First-principles data

## KMgBi (P4/nmm), (100) surface, 4.9 Å film
PBE results
computed direct band gap: 0.775 eV
lab value: bulk KMgBi (P4/nmm): band gap = 0.02 eV (single crystal, 5.2 K, scanning tunnelling spectroscopy)

## CoNi4Al2Si3 (No. 38), substitutional silver on the nickel site (next to 2 Al, 6 Ni and 6 Si), 12.5% Ag doping
r²SCAN results
electronic DOS in a window of about ±0.4 eV centered on the Fermi energy: 0.354 states/eV per atom

## Sc2O3 (P-3m1)
PBEsol results
heat of formation: -3.5 eV per atom
lab value: Sc2O3 (Ia-3): formation enthalpy = -1906.7 kJ/mol (298 K)

## AuBiTe4 (P2/m), neutral Te vacancy (3-fold site), 24-atom cell, from the pure elements
PBEsol results
defect formation enthalpy ΔH_f: 0.9 eV

## Rh3Si2 (No. 164), neutral rhodium monovacancy (11-fold site), supercell of 30 atoms
PBEsol results
average nearest-neighbor outward relaxation at the defect site: -0.058 Å
largest host-atom relaxation distance: 0.221 Å

## alpha-zirconium monosilicide (010) (No. 62), d_slab = 7.5 Å
rVV10 results
electron work function: 3.8 eV

## MnCoPtNi (110) (No. 25), d_slab = 8.5 Å
PBEsol results
electronic DOS in a window of about ±0.2 eV centered on the Fermi energy: 1.123 states/eV per atom
spin polarization around the Fermi energy: -34.86 %
largest local spin magnetic moment μ_spin: 3.574 Bohr magnetons

## WC-type molybdenum monophosphide
PBEsol results
electronic DOS in a window of about ±0.2 eV centered on the Fermi energy: 0.392 states/eV per atom
mean Fermi velocity ⟨v_F⟩: 6.202 10⁵ m/s

## Mg2Ir4GaSb (No. 166)
PBE results
length of lattice vector a: 4.428 Å
unit cell dimension c: 21.70 Å

## hcp cobalt metal (0001) (No. 194), d_slab = 5.9 Å
PBEsol results
mean nearest-neighbour (NN) spacing: 2.414 Å
height difference between the highest and lowest nuclei in the film: 3.910 Å
shortest interatomic distance: 2.414 Å

## InTe (indium(II) telluride) (No. 160), freestanding sheet, thickness of 2 layers
PBE results
computed direct band gap: 1.036 eV
lab value: InTe (P63/mmc): band gap = 1.8 eV (film, 2 layers, scanning tunnelling spectroscopy)

## CaSr3 (111) (No. 221), d_slab = 13.6 Å
PBE results
surface energy per unit area: 0.4 J/m^2

## Re3Ir (No. 139), neutral iridium monovacancy, 32-atom host supercell, Re-rich regime
r²SCAN results
defect formation enthalpy ΔH_f: 3.2 eV

## Al4In4Sb5As3 (No. 156), substitutional mercury on the indium site (site 1 of 4), 25% Hg doping
MS2 results
computed E_LUMO − E_HOMO: 0.000 eV

## CdZn3O4 (P3m1)
PBE results
computed direct band gap: 0.214 eV
lab value: CdZn3O4 (alloy, P63mc): band gap = 2.46 eV (film, near-band-edge luminescence)

## HfTiSn2S8 (No. 12)
HSE06 results
computed largest gap near E_F: 0.893 eV
computed E_LUMO − E_HOMO: 0.893 eV

## BaSrTi2O6 (BST 50/50) (No. 225)
PBE results
remark: doubtful: it includes the strain energy of another functional's geometry
mixing enthalpy with respect to I4/mcm SrTiO3 and I4/mcm BaTiO3: 6.542 meV/atom

## Ga3Al2P3As2 (No. 8)
PBEsol results
heat of formation: -0.4 eV per atom

## KNaGeF6 (110) (No. 216), d_slab = 11.7 Å
HSE06@PBE results
computed direct band gap: 7.583 eV

## In3P2Sb (No. 119)
PW91 results
computed energy band gap: 0.0 eV

## MoSeTe (No. 160), freestanding sheet, thickness of 3 layers
PBE+D3(BJ) results
remark: doubtful
E_vac − E_VBM: 3.5 eV

## zinc-blende CdSe (F-43m)
HSE06 results
computed largest gap near E_F: 1.562 eV
computed E_LUMO − E_HOMO: 1.562 eV
lab value: band gap = 1.7 eV (zincblende, 300 K)

## HfTaC2 (P4/mmm)
PET-OMat-S (machine-learned potential) results
lowest zone-center optical phonon frequency (negative if imaginary): 159.1 cm⁻¹

## CdPbO2 (No. 99), freestanding sheet, thickness of 2 layers
PBE0@PBE results
computed direct band gap: 4.216 eV